{"formula": "hcp Co", "sg": "P63/mmc", "case": "-0.8% uniaxial strain along [1-100]", "xc": "TM", "N(E) within ~0.2 eV of EF [states/eV per atom]": 0.839, "spin polarisation in the vicinity of the Fermi level [%]": -65.89, "maximum atom-resolved spin moment [Bohr magnetons]": 1.627, "elastic strain energy [meV/atom]": 0.605, "tension-positive uniaxial stress [GPa]": -2.362, "experimental value": "unstrained Co (P63/mmc): ordered moment = 1.72 μB (for Co, 0 K, neutron diffraction)"}
{"formula": "Mg5MnPt6", "sg": "Immm", "xc": "DFT-LDA", "remark": "not the ground state", "N(E) within ~0.4 eV of EF [states/eV per atom]": 0.276, "spin polarisation in the vicinity of the Fermi level [%]": -6.20, "maximum atom-resolved spin moment [Bohr magnetons]": 3.679}
{"formula": "In5GaSb6", "sg": "C222", "case": "+2% biaxial strain in the (010) plane", "xc": "MACE-MPA-0 (machine-learned potential)", "elastic strain energy [meV/atom]": 4.025, "average of the two in-plane principal stresses (tension taken as positive) [GPa]": 0.910}
{"formula": "Mg4ZnSeTe4", "sg": "Cm", "case": "+2.25% biaxial strain in the (001) plane, other dimensions held", "xc": "DD-r2SCANH", "calculated Eg^dir [eV]": 3.272}
{"formula": "Li5AgCu", "sg": "Imm2, orthorhombic", "xc": "HISS", "N(E) within ~0.2 eV of EF [states/eV per atom]": 0.296}
{"formula": "BaBiSe2F", "sg": "P4/nmm, tetragonal", "xc": "AM05", "remark": "doubtful", "mh* (harmonic average over directions) [m0]": 1.721}
{"formula": "In3Ag2Co2Sb3", "sg": "P3m1, trigonal", "case": "same cell size and shape as In3Cu2Co2Sb3", "xc": "DFT (PBEsol)", "compression modulus [GPa]": 131}
{"formula": "Mg3Cd2HgTe6", "sg": "Cm", "case": "+3% uniaxial strain along [100]", "xc": "hybrid DFT (HSE06)", "calculated Eg^dir [eV]": 1.719, "elastic strain energy [meV/atom]": 3.664, "tension-positive uniaxial stress [GPa]": 1.175}
{"formula": "MoRuIrO6", "sg": "P-3m1, trigonal", "case": "P-3m1-type order, 33% pairs of dissimilar atoms", "xc": "DFT (r2SCAN)", "remark": "not the ground state", "formation energy per atom [eV atom⁻¹]": -1.18}
{"formula": "tungsten(IV) sulfide (WS2)", "sg": "Pa-3, cubic", "xc": "hybrid DFT (HSE06)", "calculated bandgap [eV]": 0.00, "experimental value": "WS2 (P63/mmc): band gap = 1.3 eV (approximate)"}
{"formula": "Pt3Ag5", "sg": "P4/mmm, tetragonal", "xc": "PET-MAD-S 1.6 (machine-learned potential)", "volume [Å3/atom]": 16.5}
{"formula": "LaPd2Al2", "sg": "P4/nmm", "case": "+0.5% biaxial strain in the (001) plane", "xc": "DFT (PBEsol)", "remark": "without LO-TO splitting", "ω_max(Γ) [1/cm]": 307}
{"formula": "Mg6TeSe5", "sg": "C2/m", "xc": "DFT (r2SCAN)", "remark": "without LO-TO splitting", "ω_max(Γ) [1/cm]": 332}
{"formula": "Fe2PdB2", "sg": "P4/mbm, tetragonal", "xc": "PBEsol+DMFT", "highest long-lived on-site d-electron moment in the paramagnetic (PM) phase [Bohr magnetons]": 1.101, "highest instantaneous on-site magnetic moment of the d electrons [Bohr magnetons]": 2.017, "quasiparticle mass enhancement 1/Z": 2.563}
{"formula": "pretulite (scandium(III) phosphate)", "case": "ε_[100] = +0.8%, uniaxial", "xc": "DFT-LDA", "calculated bandgap [eV]": 4.40, "experimental value": "unstrained ScPO4 (I41/amd): optical gap = 7.5 eV (powder, exciton peak in VUV luminescence excitation spectrum)"}
{"formula": "Hg2SnS2Te", "sg": "P3m1, trigonal", "xc": "SCAN", "N(E) within ~0.2 eV of EF [states/eV per atom]": 0.258}
{"formula": "MgPtF6", "sg": "P-31c, trigonal", "xc": "hybrid DFT (HSE06)", "remark": "doubtful", "electron effective mass m* [m0]": 2.02}
{"formula": "TaRhCo2", "sg": "P4/mmm, tetragonal", "case": "(100) in-plane biaxial strain of -3%, no out-of-plane cell relaxation", "xc": "DFT-LDA", "N(E) within ~0.2 eV of EF [states/eV per atom]": 0.816, "average vF [10⁵ m/s]": 3.255}
{"formula": "Li2CdSiS2Te2", "sg": "C2, monoclinic", "xc": "DFT (PBEsol)", "compression modulus [GPa]": 37}
{"formula": "carbon ditelluride (CTe2)", "sg": "Cmce, orthorhombic", "xc": "HSE06+D3", "volume [Å3/atom]": 37.3}
{"formula": "Sr2Zn4Ga3Sn", "sg": "P-4m2, tetragonal", "case": "biaxially strained by -2.4% in the (110) plane", "xc": "DFT (r2SCAN)", "out-of-plane strain normal to (110) [%]": 2.141}
{"formula": "delta-Pd2Al3", "case": "ε_[1-100] = +2%, uniaxial", "xc": "rSCAN", "calculated bandgap [eV]": 0.00}
{"formula": "TlLiHgTe2", "sg": "I-4m2", "xc": "AM05", "formation energy per atom [eV atom⁻¹]": -0.47}
{"formula": "Cs4RbCuSb2", "sg": "R-3m, rhombohedral", "xc": "DFT (r2SCAN)", "mh* (harmonic average over directions) [m0]": 1.038}